Simulation summary

According to MEAM (force field), MnFe6Ni7 (P4/mmm) has a cell volume per atom of 11.5 Å^3/atom. According to rVV10, CBr4N2S3 (Pna21) has a cell volume per atom of 23.7 Å^3/atom. According to SG4, Sc3AlTe6 (R-3, rhombohedral) has a cell volume per atom of 27.1 Å^3/atom. According to PET-OMat-S (machine-learned potential), LiVSe2 (P-3m1, trigonal) (under 4 GPa) has a cell volume per atom of 17.3 Å^3/atom. According to r2SCAN meta-GGA, Sr2CPNIBr (Pm, monoclinic) has a cell volume per atom of 28.9 Å^3/atom. According to PET-MAD-S 1.6+D3(BJ) (machine-learned potential), C2H5NO2 (P1) (at 4 GPa) has a cell volume per atom of 6.6 Å^3/atom. In experiments on C2H5NO2 (P1) at ambient pressure, the volume is 7.79 Å³/atom (290 K, diffraction). At the r2SCAN meta-GGA level, α2-Ti3Al (biaxial ε∥ = +1%, (11-20) plane) shows a cell volume per atom of 16.8 Å^3/atom. Measurements on unstrained Ti3Al (P63/mmc) find a volume of 16.72 Å³/atom (300 K, diffraction). At the DFT (PBEsol) level, Zr2TiCo3Cu6 (Cmmm, orthorhombic) shows a cell volume per atom of 12.7 Å^3/atom. According to r2SCAN meta-GGA, TaAuGa2 (P4/mmm, tetragonal) has a cell volume per atom of 16.2 Å^3/atom. According to DFT (PBEsol), Mn2Au5 (C2/m, monoclinic) (nonmagnetic calculation) has a cell volume per atom of 15.9 Å^3/atom. Experiment gives Mn2Au5 (C2/m) a volume of 16.67 Å³/atom (diffraction). According to DFT (PBEsol), CaBiF6 (R-3, rhombohedral) has a cell volume per atom of 19.2 Å^3/atom. At the HSE06 hybrid DFT level, La2PdNiSb2 (P-6m2, hexagonal) shows a cell volume per atom of 24.5 Å^3/atom. According to HISS, MgMn2C (R3m, rhombohedral) (remark: doubtful) has a cell volume per atom of 15.7 Å^3/atom. According to HSE06+D3(BJ), C10H6F6N2O2 (P-1, triclinic) (under 4 GPa) has a cell volume per atom of 8.6 Å^3/atom. When C10H6F6N2O2 (P-1) at ambient pressure is measured, the volume is 10.64 Å³/atom (294 K, diffraction). According to DFT (PBEsol), RbGeO (I4/mmm, tetragonal) has a cell volume per atom of 25.7 Å^3/atom. According to DFT (PBEsol), BaSrZrTaO6 (I-4m2, tetragonal) has a cell volume per atom of 13.8 Å^3/atom. According to DFT (PBEsol), TaRu3 (Pm-3m, cubic) has a cell volume per atom of 14.3 Å^3/atom. According to SevenNet-0 (machine-learned potential), TaMoCN (P3m1, trigonal) has a cell volume per atom of 10.9 Å^3/atom. According to r²SCAN+D3(BJ), HfS2Br2 (C2/m, monoclinic) (biaxial ε∥ = +1.5%, (001) plane) has a cell volume per atom of 26.4 Å^3/atom. According to HSE06 hybrid DFT, Cs2HgSnS4 (C2, monoclinic) has a cell volume per atom of 33.3 Å^3/atom. At the r2SCAN meta-GGA level, K2H2Te (C2/c) shows a cell volume per atom of 27.5 Å^3/atom. At the DFT (PBEsol) level, Be2GeSiAs4 (I-4, tetragonal) shows a cell volume per atom of 19.3 Å^3/atom. At the DFT-LDA level, TaPt6Ga (P4/mmm, tetragonal) shows a cell volume per atom of 14.8 Å^3/atom. At the r2SCAN meta-GGA level, Ba2CoB2O6 (R-3m) shows a cell volume per atom of 12.4 Å^3/atom. According to PET-MAD-S 1.6 (machine-learned potential), TaRh (Cmmm, orthorhombic) has a cell volume per atom of 15.7 Å^3/atom. At the PET-OMat-S (machine-learned potential) level, BaSn2 (P6/mmm, hexagonal) shows a cell volume per atom of 37.0 Å^3/atom. As measured, BaSn2 (P-3m1) has a volume of 34.65 Å³/atom (293 K, diffraction). According to PET-OMat-S (machine-learned potential), TiTa (Pmmn, orthorhombic) has a cell volume per atom of 17.8 Å^3/atom. According to r2SCAN meta-GGA, Cd5Hg3S8 (P3m1, trigonal) (biaxial ε∥ = +1.6%, (11-20) plane) has a cell volume per atom of 26.1 Å^3/atom. At the optB88-vdW level, CoNiO3 (R-3, rhombohedral) shows a cell volume per atom of 8.9 Å^3/atom. According to r2SCAN meta-GGA, La2CoAg (P2_1/m, monoclinic) (uniaxial [010] strain of -0.75%) has a cell volume per atom of 25.3 Å^3/atom. According to rev-vdW-DF2, Ga4Se3S (P63mc) (at 1.5 GPa) has a cell volume per atom of 23.1 Å^3/atom. At the SevenNet-l3i5 (machine-learned potential) level, Cs6AgAuO2 (P-6m2, hexagonal) shows a cell volume per atom of 40.5 Å^3/atom.